Computed values

At the LDA level, ordered Sc0.5In0.5N (C2/m, No. 12) (+0.75% biaxial strain in the (001) plane) shows a volume of 11.7 Å³ per atom.

According to PBEsol, Ag2NiGeO4 (Pmm2, No. 25) (+2% biaxial strain in the (001) plane) has a volume of 11.8 Å³ per atom.

At the PET-MAD-S 1.6 (machine-learned potential) level, the tungsten palladium silicide WPdSi (Pnma, No. 62) (+2% biaxial strain in the (001) plane) (remark: doubtful: it relaxed to a cell whose proportions differ from the given one's by over 8%) shows a volume of 14.8 Å³ per atom.

According to MACE-MPA-0 (machine-learned potential), the potassium niobium oxide K3NbO8 (I-42m, No. 121) (+3.6% biaxial strain in the (100) plane) has a volume of 17.1 Å³ per atom.

According to rev-vdW-DF2, ZrSnS2Se2 (P3m1, No. 156) has a volume of 24.3 Å³ per atom.

At the EAM (force field) level, CoPt2Cu2 (R3m) (-3% uniaxial strain along [11-20]) shows a volume of 12.5 Å³ per atom.

According to PET-OMat-S (machine-learned potential), Ga5As3Sb2 (R3m) (+2.4% biaxial strain in the (11-20) plane) has a volume of 27.2 Å³ per atom.

According to MACE-MPA-0 (machine-learned potential), tetragonal hafnium dioxide (-1% biaxial strain in the (001) plane) has a volume of 11.1 Å³ per atom. As measured, unstrained HfO2 (P21/c) has a volume of 11.53 Å³/atom (diffraction).